Calculated properties

Experimentally, Cu3TeS3Cl (R3m) has a volume of 20.34 Å³/atom (293 K, diffraction). With PBE+D3(BJ), we obtain for rhombohedral Cu3TeS3Cl (space group R3m, rhombohedral) a volume per atom of 19.6 Å3/atom.